Calculated properties

- PtAg6 (space group R-3m), compare: mixture: RPBE volume calculated with the RPBE functional 18.25 Å3/atom, RPBE formation energy 0.036 eV per atom
- BaIn2 (space group Imma), compare: elements: RPBE volume calculated with the RPBE functional 35.00 Å3/atom, RPBE formation energy -0.473 eV per atom
- Ti6NbRh5 (space group Immm), compare: mixture: RPBE volume calculated with the RPBE functional 15.57 Å3/atom, RPBE formation energy -0.669 eV per atom
- N₁₆Zr₁₅ (space group #2), compare: elements: RPBE volume calculated with the RPBE functional 12.61 Å3/atom, RPBE formation energy -1.516 eV per atom
- GaHf (space group #57), compare: structure: RPBE volume calculated with the RPBE functional 19.11 Å3/atom, RPBE formation energy -0.475 eV per atom; vs measured: volume = 18.35 Å³/atom (diffraction)
- ZrPdSb (space group Pnma), compare: mixture: RPBE volume calculated with the RPBE functional 20.40 Å3/atom, RPBE formation energy -0.715 eV per atom; vs measured: volume = 19.17 Å³/atom (diffraction)
- MgRu₂Ta (space group #225), compare: structure: RPBE volume calculated with the RPBE functional 15.63 Å3/atom, RPBE formation energy -0.325 eV per atom
- Ag₃AuGa (space group #62), compare: mixture: RPBE volume calculated with the RPBE functional 18.40 Å3/atom, RPBE formation energy -0.051 eV per atom
- CLaZn (space group #12), compare: mixture: RPBE volume calculated with the RPBE functional 21.21 Å3/atom, RPBE formation energy -0.246 eV per atom, largest atomic magnetic moment calculated with the RPBE functional 0.00 μB
- AlC₂Nb₃ (space group #194), compare: elements: RPBE volume calculated with the RPBE functional 13.71 Å3/atom, RPBE formation energy -0.549 eV per atom
- Y3Fe2Si3 (space group Cmcm), compare: mixture: RPBE volume calculated with the RPBE functional 18.95 Å3/atom, RPBE formation energy -0.644 eV per atom, largest atomic magnetic moment calculated with the RPBE functional 1.41 μB